[r2SCAN] LuThIr (Pnma): K0 = 91 GPa, shear modulus = 20 GPa, Young's modulus of elasticity = 56 GPa
[a learned potential, which relaxed it where DFT didn't] BeMn4S5 (P3m1): MLFF-relaxed volume = 20.56 Å3/atom, MLFF formation energy at the MLFF-optimized geometry = -1.079 eV atom⁻¹, energy above hull after MLIP-only relaxation = 83 meV atom⁻¹
[r2SCAN] RbCuNpS₃ (#63): volume per atom = 25.0 Å3/atom; vs expt.: volume 24.26 Å³/atom (100 K, diffraction)
[HSE06] cadmium fluoride (#164): calculated energy band gap = 5.02 eV; vs expt.: CdF2 (cubic fluorite, Fm-3m): band gap 8.0 eV
[r2SCAN+rVV10] LiVMoF₆ (#102): volume per atom = 11.3 Å3/atom
[r2SCAN+rVV10] Ba₂EuO₃ (#166) (remark: the magnetic order is undecided): maximum magnetic moment on an individual atom = 6.60 μB, saturation magnetization = 0.00 T, spin polarization ratio at the Fermi energy (absolute value) = 0.0 %, ferromagnetic stabilization energy relative to the lowest competing magnetic order = -2 meV per magnetic atom
[optB86b-vdW] NaHoO₂ (#166) (remark: 4f moments left out): total magnetic moment per atom = 0.00 Bohr magnetons per atom
[r2SCAN+rVV10] AgWF₇ (#146): total magnetic moment per atom = 0.00 Bohr magnetons per atom
[r2SCAN+rVV10, harmonic] K₂HfS₃ (#193): minimum optical phonon frequency at q = 0 (r2SCAN, imaginary given as negative) = 46 cm^-1, highest Γ-point phonon frequency without LO-TO splitting (r2SCAN) = 359 cm^-1, lowest r2SCAN vibrational frequency among modes that double the unit cell (negative for an imaginary mode) = 36 cm^-1, largest imaginary phonon frequency (r2SCAN, given as negative, 0 if none) = 0 cm^-1, highest r2SCAN phonon frequency = 362 cm^-1, centre of gravity of the r²SCAN vibrational density of states = 172 cm^-1
[G0W0@r2SCAN, before the exciton] KVMoO₆ (#62): calculated G0W0 band gap without excitonic effects = 4.67 eV
[HSE06] Sr₂ScAsO₆ (#225): total magnetic moment per atom = 0.00 Bohr magnetons per atom
[PBE] LaMo6Se8 (R-3): ΔEf = -0.76 eV atom⁻¹
[r2SCAN+U] NiMnTeO₆ (#102): total magnetic moment per atom = 0.56 Bohr magnetons per atom
[r2SCAN] EuTl3 (C2/m): total magnetic moment per atom = 0.00 Bohr magnetons per atom
[r2SCAN] GdCoC₂ (#38): volume per atom = 12.2 Å3/atom
[r2SCAN] CsCl-type thallium iodide (#221): total magnetic moment per atom = 0.00 Bohr magnetons per atom